Calculated properties

We ran SCAN on Cs2TlGaCl6 [Fm-3m] and found that its V/N is 31.1 A^3/atom.

We ran AM05 on rhombohedral ordered Sr0.5Ca0.5S [R-3m, no. 166] (biaxial ε∥ = +3%, (10-10) plane) and found that its V/N is 25.8 A^3/atom.

We ran LDA on hexagonal Cr3N (chromium nitride) [P6322, no. 182] (biaxial ε∥ = -1.5%, (0001) plane) and found that its V/N is 9.6 A^3/atom.

We ran r²SCAN on A15 V3Ir [Pm-3n, no. 223] (-1.5% strain applied along the [001] axis) and found that its V/N is 13.3 A^3/atom. In the lab, unstrained V3Ir (Pm-3n) shows a volume of 13.70 Å³/atom (diffraction).

When AuAgF6 [P312] is calculated with r2SCAN+SOC, the V/N is 14.7 A^3/atom.

When SrNiAgGa [R3m] is calculated with MACE-MPA-0 (machine-learned potential), the V/N is 22.5 A^3/atom.

We ran r²SCAN on BaO [P63/mmc] (started as wurtzite) and found that its V/N is 24.9 A^3/atom.

We ran LDA on monoclinic ordered Zr0.5Ti0.5Se3 [Pm, no. 6] and found that its V/N is 21.0 A^3/atom.

We ran WC on MgSnF6 [C2/m] and found that its V/N is 14.3 A^3/atom.

When Zr4C3P [Pm-3m] is calculated with LAK, the V/N is 14.8 A^3/atom.

We ran PET-OMat-S+D3(BJ) (machine-learned potential) on monoclinic LuClI2 [P21/m, no. 11] and found that its V/N is 33.3 A^3/atom.

We ran r²SCAN on tetragonal Li2RaSnSe4 (lithium radium tin selenide) [I-42m, no. 121] and found that its V/N is 28.4 A^3/atom.

We ran PET-OMAD-S (machine-learned potential) on tetragonal RbKMgH4 (rubidium potassium magnesium hydride) [I4mm, no. 107] (pressurized to 10 GPa) and found that its V/N is 12.4 A^3/atom.

When IrB [P4/nmm] is calculated with BEEF-vdW, the V/N is 10.9 A^3/atom.

We ran r²SCAN on tetragonal CoNiP (cobalt nickel phosphide) [P4/nmm, no. 129] and found that its V/N is 10.9 A^3/atom.

We ran HSE on trigonal InGaTe (indium gallium telluride) [P3m1, no. 156] and found that its V/N is 28.4 A^3/atom.

We ran TM on tetragonal intermetallic BeOsPb [I4mm, no. 107] and found that its V/N is 15.5 A^3/atom.

We ran HSEsol on triclinic CoSnCl4F2 [P-1, no. 2] and found that its V/N is 20.3 A^3/atom.

When D0a TiCu3 (-2% strain applied along the [010] axis) is calculated with r²SCAN, the V/N is 12.5 A^3/atom.

We ran HSE on cubic intermetallic CaLaAgGa [F-43m, no. 216] and found that its V/N is 26.6 A^3/atom.

When tetragonal CuO (cupric oxide) [P42/mmc, no. 131] is calculated with BEEF-vdW, the V/N is 11.5 A^3/atom. Experimentally, CuO (C2/c) has a volume of 10.13 Å³/atom (diffraction).

We ran GGA-PBEsol on monoclinic GaCuO2 (gallium copper oxide) [C2/m, no. 12] (remark: doubtful: it relaxed to a cell whose proportions differ from the given one's by over 8%) and found that its V/N is 10.9 A^3/atom. In the lab, GaCuO2 (R-3m) shows a volume of 11.32 Å³/atom (diffraction).

We ran HISS on monoclinic intermetallic Hg2Al [P21/m, no. 11] and found that its V/N is 22.0 A^3/atom.

We ran r²SCAN on rhombohedral ordered In0.25Ga0.75P0.75As0.25 [R3m, no. 160] and found that its V/N is 22.2 A^3/atom.

We ran GGA-PBEsol on tetragonal ordered Cs1.5Rb0.5N3Br [P4, no. 75] and found that its V/N is 25.9 A^3/atom.

We ran r2SCAN+rVV10 on trigonal BSe (boron monoselenide) [P-3m1, no. 164] and found that its V/N is 16.5 A^3/atom.

We ran r²SCAN on Pb2MgSnSe4 [P2/m] and found that its V/N is 26.8 A^3/atom.

When tetragonal CuHg2AlTe4 (copper mercury aluminum telluride) [I-42m, no. 121] is calculated with LDA, the V/N is 29.4 A^3/atom.

When RbCrS2 [R3m] (-2% biaxial strain in the (10-10) plane) is calculated with SevenNet-l3i5 (machine-learned potential), the V/N is 21.3 A^3/atom.

When ZnPInS4 [Imma] is calculated with GGA-PBEsol, the V/N is 19.7 A^3/atom.

When rhombohedral MgTe (magnesium telluride) [R-3m, no. 166] (biaxial ε∥ = +1%, (0001) plane) is calculated with r2SCAN+D4, the V/N is 33.9 A^3/atom. In experiments on unstrained MgTe (P63mc), the volume is 33.00 Å³/atom (diffraction).

When Sc4N3 [I4/mmm] is calculated with r2SCAN+SOC, the V/N is 13.1 A^3/atom.